Simulation summary

Formula, Symmetry, System, Theory, Remark, Result, experiment
Pt4PdV, "C2/m, No. 12", -, LDA, doubtful: it includes the strain energy of another functional's geometry, formation energy per atom -0.29 eV per atom, -
ZnFe4Ta, "F-43m, No. 216", -, LDA, -, elastic stiffness constant C44 113.1 GPa; largest on-site spin moment 1.333 μB; spin-orbit-induced magnetic anisotropy energy (positive for an easy axis) 0.000 meV atom⁻¹; magnetocrystalline anisotropy energy per unit volume (positive values favor an easy axis) 0.000 MJ/m³; atomic orbital magnetic moment (most magnetic element) 0.051 μB; VRH Poisson's ratio 0.308, -
CeSnO4, P4/mmm, 1 + 1 superlattice, RPA@r2SCAN, -, formation energy per atom -2.54 eV per atom, -
LaTaFeSn2, Cmme, 1 + 1 superlattice, WC, -, total magnetic moment per atom 0.49 μ_B/atom, -
IrAgCo6Ta2Nb2, "R3m, No. 160", 2/2 SL, r²SCAN, -, formation energy per atom -0.04 eV per atom, -
CVMo, "P3m1, No. 156", 1/1 SL, LDA, -, density of states within about 0.4 eV of the Fermi energy 0.504 states/eV per atom, -
Pd2Ni2Si, "Cmmm, No. 65", 1/1 SL, PBEsol, -, reflectivity at 589 nm 57.79 %; 589 nm refractive index 2.498; extinction coefficient k at 589 nm 3.382; 193 nm refractive index 1.286; extinction coefficient k at 193 nm 1.736, -
IrFe3Ti4, "P4/mmm, No. 123", -, PBEsol, -, unit-cell edge length a 2.948 Å; unit-cell parameter c 11.92 Å; ρ_calc 8.833 g/cm3; average distance from each atom to its closest neighbor 2.534 Å; avg. distance from Ti to its 13 NNs 2.703 Å, -
AlInGaScN4, "Pm, No. 6", 1/1 SL, rev-vdW-DF2, "doubtful: the cells may differ in a second way, such as a distortion that only some of them made, so their differences needn't come from the stated change", computed bandgap energy 1.70 eV, -
AlGaSe3, Pmm2, 1 + 1 superlattice, B3PW91, -, computed bandgap energy 2.21 eV, -
CdMnCs2Br6, "P-6m2, No. 187", 2/2 SL, LDA+SOC, not the ground state, total magnetic moment per atom 0.50 μ_B/atom, -
Al5Ru3Co3Ge, "Cmmm, No. 65", 2/2 SL, r²SCAN, doubtful: it includes the strain energy of another functional's geometry, formation energy per atom -0.57 eV per atom, -
RhCr2, "Fd-3m, No. 227", -, r²SCAN, -, mean atomic volume 12.1 Å³ per atom, -
CdAgRbSe2, "I-4m2, No. 119", -, MACE-MPA-0+D3(BJ) (machine-learned potential), -, elastic stiffness constant C44 10.32 GPa; highest Γ-point phonon frequency of the simulation cell 147.3 cm-1; VRH Poisson's ratio 0.292; vL (polycrystal) 2.753 km/s; vt (polycrystal) 1.493 km/s; Debye temperature from elastic constants 165.2 K, -
Ge4SSe3, "Pm, No. 6", -, GW (G0W0@PBEsol), -, computed bandgap energy 1.26 eV, "GeS0.25Se0.75 (alloy, Pnma): band gap 1.27 eV (nanostructure, diffuse reflectance)"
BiSrHg4As, "R3m, No. 160", 1/1 SL, LDA, doubtful: it includes the strain energy of another functional's geometry, formation energy per atom -0.21 eV per atom, -
MnSeS, "P-3m1, No. 164", 2/2 SL, HSE06, -, total magnetic moment per atom 1.00 μ_B/atom, -
CrMnO4, Cmcm, -, PBEsol+DMFT, not the ground state, maximum long-time d-shell magnetic moment in the paramagnetic phase 4.629 μB; largest instantaneous d-electron local moment 4.672 μB, -
Hg3Cd3S4Se2, "P1, No. 1", 1/1 SL, r²SCAN, -, photon energy at which the absorption coefficient reaches 10 μm⁻¹ 2.016 eV; reflectivity at 589 nm 23.61 %; 589 nm refractive index 2.783; 193 nm refractive index 1.876; extinction coefficient k at 193 nm 1.718, -
CuCeSi, "P63/mmc, No. 194", -, r²SCAN, -, total magnetic moment per atom 0.33 μ_B/atom, "saturation moment per atom 0.4 μB (powder, 4.2 K, magnetization to 35 T extrapolated to zero field)"
CsRbCu2SSe, Cm, 2 + 2 superlattice, r²SCAN, doubtful, hole eff. mass (directional harmonic avg.) 0.595 m_0, -
Cs2CAs2, "C2/m, No. 12", -, r²SCAN, -, mean atomic volume 40.6 Å³ per atom, -
BiIn4Au4Sb, "P-3m1, No. 164", 1/1 SL, PET-MAD-S 1.6 (machine-learned potential), -, compression modulus 67 GPa, -
SiS2 (silicon(IV) sulfide), -, "ultrathin sheet, bilayer, 180° twist, S above subsurface S", r2SCAN+D4, -, E_vac − E_CBM 4.99 eV, -